HSE06+D3(BJ) gives FeTaTe3 (P21/m) (spins alternating (010) planes) a largest spin moment on one atom of 2.932 μB. PBEsol gives KNaBi2Ti4O12 (Amm2) (remark: doubtful: it relaxed to a cell whose proportions differ from the given one's by over 8%) a mean electron effective mass of 0.87 m_e. AM05 predicts that Cr3Si-type Nb3Al (under 1.5 GPa) has a theoretical band gap of 0.00 eV. In experiments on Nb3Al (Pm-3n) at ambient pressure, the band gap is 0 eV (a metal, no gap). AM05 gives Ta4Nb5 (P-3m1) (remark: doubtful: it includes the strain energy of another functional's geometry) a formation energy of 0.00 eV/atom.